Computed values

Q: What does GGA-PBE give for CdZnNb2O7 (space group C2) (remark: doubtful)?
A: The hole effective mass mh* harmonically averaged over directions is 2.595 m₀.

Q: What does BLYP give for FeRhPd2 (space group #225)?
A: The net magnetization is 1.0 μ_B/atom.

Task: estimate the GGA-PBEsol result for ScInAlN3 (space group P-3m1) (P-3m1 order with 33% unlike pairs).
Answer: average volume per atom 11 Å3/atom

Q: What does GGA-PBE give for Bi4PO4Cl (space group #12) (under biaxial strain of -3% in the (001) plane)?
A: The elastic strain energy is 14.92 meV atom⁻¹ and the mean biaxial stress (tension positive) is -4.054 GPa.

Q: What does GGA-PBE give for Pt2HgSe3 (space group P-3m1)?
A: The average volume per atom is 22 Å3/atom.
In the lab, Pt2HgSe3 (C2/m) shows a volume of 23.82 Å³/atom (diffraction).

Task: estimate the GW (G₀W₀@PBE) result for zinc-blende CuCl (space group F-43m).
Answer: calculated Eg (direct) 1.185 eV
In experiments on it, the band gap is 3.35 eV.

Task: estimate the vdW-DF2 result for rock-salt InN (at the lattice parameters of ScN).
Answer: calculated Eg (direct) 1.174 eV
Measurements on unstrained InN (P63mc) find a band gap of 0.7 eV (300 K, direct).

Task: estimate the SCAN result for a sheet of GeBi2SeTe3.
Answer: hole effective mass mh* harmonically averaged over directions 0.929 m₀

Q: What does PBE+D3(BJ) give for MoVS2Se2 (space group #156)?
A: The average volume per atom is 18 Å3/atom.

Q: What does DFT-LDA give for CoNiAl2 (space group #123)?
A: The density of states within about 0.2 eV of the Fermi energy is 0.569 states/eV per atom and the mean Fermi velocity ⟨vF⟩ is 3.839 10⁵ m/s.

Q: What does EAM (force field) give for TiW6 (space group #69)?
A: The arithmetic mean of the Voigt and Reuss shear moduli is 128.3 GPa, the aggregate Young's modulus Y (VRH) is 330.7 GPa, the Poisson's ratio (Voigt–Reuss–Hill average) is 0.288, the isotropic aggregate VP is 5.043 km/s, the transverse sound velocity vt of the polycrystalline aggregate is 2.750 km/s and the Debye temperature from elastic wave velocities is 361.7 K.

Q: What does r2SCAN meta-GGA give for matlockite-type BaFI (space group #129)?
A: The low-frequency dielectric constant is 9.
When it is measured, the static permittivity is 8.8.

Task: estimate the GGA-PBEsol result for SrRuO3 (space group I4/mcm).
Answer: density of states within about 0.4 eV of the Fermi energy 0.576 states/eV per atom, spin polarisation of the electronic states near the Fermi level -17.06 % and largest single-site spin moment (m_max) 1.094 μ_B
Measurements on SrRuO3 (Pnma) find an ordered moment of 1.4 μB (for Ru, neutron powder diffraction).

Q: What does EAM (force field) give for TaMo (space group I41/amd)?
A: The average volume per atom is 17 Å3/atom.

Task: estimate the PBEsol+SOC result for SnO2 (space group #227).
Answer: calculated VBM–CBM gap 1.6 eV
When SnO2 (phase not stated) is measured, the band gap is 3.5 eV (approximate value, undoped n-type).

Task: estimate the GGA-PBE result for SiTi (space group #225) (under biaxial strain of -1% in the (001) plane).
Answer: minimum optical phonon frequency ω_min at the Γ point (imaginary modes negative) 388.7 cm⁻¹